With DFT (r2SCAN), we obtain for V(Ir) (q = 0) (next to 3 Co, 8 Ir and 1 Ni) in Ir6CoNi (space group No. 12) (32-atom supercell) a density of states within about 0.4 eV of the Fermi level of 0.987 states/eV per atom, a spin polarisation near the Fermi level of -14.22 %, a net spin moment of the cell of 15.07 μB and a largest spin moment on one atom of 2.100 μB.
With DFT-PBEsol, we obtain for Zr(Ti) (q = 0) (site 2 of 2) in ZrTiN2 (space group No. 164) (48-atom supercell, referenced to the pure elements) a defect formation energy of 0.02 eV.
With BEEF-vdW, we obtain for Tl(In) in In2SbBi (space group No. 115) (site fraction 1/16) (remark: doubtful: it includes the strain energy of another functional's geometry) a substitution energy of 0.53 eV.
With DFT (r2SCAN), we obtain for a sheet of Zr2Sn3S5Se5 (space group No. 8) (2-layer) an ionization energy of 6.32 eV.
With OFR2, we obtain for S(i) (q = 0) in Cd3Zn4S7 (space group No. 8) (28-atom supercell) a calculated widest gap near the Fermi level of 1.512 eV and a calculated gap between filled and empty levels of 1.512 eV.
With HSE06+BSE, we obtain for a sheet of SnB2O3F2 (space group No. 157) (1-layer) a binding energy of the lowest direct exciton of 2.061 eV and an energy of the lowest bright exciton of 3.149 eV.
Calculations on Pb(Ti) in orthorhombic CaTiO3 (site fraction 1/8) with hybrid DFT (HSE06) yield a calculated widest gap near the Fermi level of 3.950 eV and a calculated gap between filled and empty levels of 3.950 eV. When undoped CaTiO3 (Pnma) is measured, the band gap is 3.5 eV (approximate value).
Calculations on ZrNb2Mo(110) (space group No. 123) (d_slab = 4.6 Å) with HSE03 yield a density of states within about 0.2 eV of the Fermi level of 1.173 states/eV per atom.
Calculations on L10 NiFe with DFT-PBEsol yield a volume of 10.8 Å³/atom. When it is measured, the volume is 11.49 Å³/atom (diffraction).
Calculations on Na6TeSeH2 (space group Fm-3m) with hybrid DFT (HSE06) yield a volume of 19.8 Å³/atom.
Calculations on Fr3IrF6(110) (space group No. 225) (d_slab = 10.2 Å) with hybrid DFT (HSE06) yield an electron affinity of 1.76 eV.
With DFT-PBEsol, we obtain for HgZnTe2(100) (space group No. 31) (d_slab = 8.9 Å) an electron affinity of 3.95 eV.
With r²SCAN+D3(BJ), we obtain for Ba2Au2Sn(100) (space group No. 71) (d_slab = 4.8 Å) an ionization energy of 2.55 eV.
With hybrid DFT (HSE06), we obtain for the (110) surface of Ru4FeGa5 (space group P4/mmm) (8.4 Å film) (remark: doubtful: it includes the strain energy of another functional's geometry) a surface energy of 1.63 J/m2.
With EV93, we obtain for Sc2S3(10-10) (space group No. 167) (d_slab = 3.7 Å) an electron affinity of 3.50 eV.
With LAK, we obtain for KAg3ZrSe2S2 (space group No. 35) an energy of formation of -0.96 eV/atom.
Calculations on F(O) (site 2 of 3) in Sr3Cu2O5 (space group No. 71) (site fraction 1/25) with DFT-PBEsol yield a substitution energy of -1.62 eV.
Calculations on Au(Ge) in NbGe2 (space group No. 153) (site fraction 1/18) with hybrid DFT (HSE06) yield a substitution energy of 0.92 eV.
With DFT-PBEsol, we obtain for the (010) surface of CaLa2Zn (space group Immm) (10.8 Å film) a surface energy of 0.72 J/m2.
Calculations on Pd7Cu4Ga(10-10) (space group No. 164) (d_slab = 3.7 Å) with r²SCAN+rVV10 yield a calculated band gap of 0.00 eV.
With r²SCAN+rVV10, we obtain for Cr(Zr) in Zr3O (space group No. 182) (site fraction 1/18) a density of states within about 0.4 eV of the Fermi level of 0.632 states/eV per atom, a spin polarisation near the Fermi level of 5.07 %, a net spin moment of the cell of 2.786 μB and a largest spin moment on one atom of 3.424 μB.
Calculations on LaSnO (space group P4/nmm) with TM yield a density of states within about 0.4 eV of the Fermi level of 0.256 states/eV per atom.
Calculations on β-AgAlO2(100) (d_slab = 8.0 Å) with DFT-PBEsol yield an electron affinity of 4.64 eV.
Calculations on AuAsTe4(010) (space group No. 12) (d_slab = 8.4 Å) with DFT (r2SCAN) yield a density of states within about 0.2 eV of the Fermi level of 0.440 states/eV per atom.